DFT results

crystal & symmetry & system & measured & theory & cell volume per atom [Å³ per atom] \\
\hline
Mg2CuAlTe4 & I-42m, No. 121 & - & - & DFT (PBEsol) & 29.9 \\
Si & C2/m & - & Si (Fd-3m): volume 20.02 Å³/atom (diffraction) & r2SCAN0 & 20.7 \\
Cu2GaAlSe4 & Fmm2 & - & - & DFT (PBEsol) & 21.4 \\
Ba2N6BrF & Pm & - & - & hybrid DFT (HSE06) & 19.7 \\
MoSeTe & Cm, No. 8 & biaxial ε∥ = -0.5%, (100) plane & - & r2SCAN+rVV10 & 23.1 \\
Hg2Mn3Se4Te & Imm2, No. 44 & - & - & DFT (PBEsol) & 27.3 \\
WCrMn & Imma & - & - & PET-OMat-S (machine-learned potential) & 12.8 \\
In2SnS & P1, No. 1 & - & - & DFT (PBEsol) & 30.7 \\